Calculated properties

formula  symmetry  case  functional  calculated band gap Eg [eV]  experiment
hexagonal Al2GaN3  P63mc  -1% biaxial strain in the (0001) plane  HSE03  4.38  Al2GaN3 (alloy, P63mc): band gap 4.87 eV (film, optical transmittance and reflectance)